Pb3ZrRu2O9 (Cmmm) by SevenNet-0 (machine-learned potential) => cell volume per atom 13.6 Å³ per atom
R8 Si (R-3), -2% biaxial strain in the (0001) plane by r²SCAN => cell volume per atom 17.7 Å³ per atom [experiment: unstrained Si (Fd-3m): volume 20.02 Å³/atom (298 K, diffraction)]
CrNbS₄ (#187), -2.4% biaxial strain in the (0001) plane by r2SCAN+rVV10 (remark: doubtful) => cell volume per atom 17.2 Å³ per atom
klockmannite copper(II) selenide by GGA-PBE => cell volume per atom 20.6 Å³ per atom [experiment: volume 19.31 Å³/atom (diffraction)]
WTi3O8 (C2/m), +2% biaxial strain in the (001) plane by LDA (remark: doubtful) => cell volume per atom 10.5 Å³ per atom
titanium dioxide (TiO₂) (#227) by GFN1-xTB (tight binding) => cell volume per atom 21.2 Å³ per atom [experiment: TiO2 (P42/mnm): volume 10.38 Å³/atom (diffraction)]
Y₄Mn₃ZnO₁₂ (#2) by PBE+U => cell volume per atom 11.5 Å³ per atom
KLaSn₂O₆ (#123) by GGA-PBE => cell volume per atom 13.8 Å³ per atom
CsVMo₂O₈ (#164), at 8 GPa by MACE-MPA-0 (machine-learned potential) => cell volume per atom 16.6 Å³ per atom [experiment: CsVMo2O8 (P-3m1) at ambient pressure: volume 18.45 Å³/atom (diffraction)]
LiRh₂As (#225) by r²SCAN => cell volume per atom 12.9 Å³ per atom
ZnCo3C (Pm-3m) by MACE-MPA-0 (machine-learned potential) => cell volume per atom 10.4 Å³ per atom
tetragonal TaRu by GGA-PBE => cell volume per atom 16.0 Å³ per atom [experiment: volume 15.37 Å³/atom (diffraction)]